| Formula | Space group | System | Functional | Volume [Å³/atom] | measured |
|---|---|---|---|---|---|
| B1 beryllium oxide | - | - | PET-OMat-S (machine-learned potential) | 6 | BeO (P63mc): volume = 6.90 Å³/atom (diffraction) |
| O₃PbZn₂ | Immm | - | DFT-PBEsol | 12 | - |
| AgCuGa₂SeTe₃ | P1 | ordered, space group P1, 67% unlike pairs | DFT-r2SCAN | 27 | - |
| CaBe2Ge2-type Ir₂Si₂Y | - | uniaxially strained by -2.4% along [001] | DFT-PBEsol | 16 | unstrained Ir2Si2Y (P4/nmm): volume = 16.12 Å³/atom (293 K, diffraction) |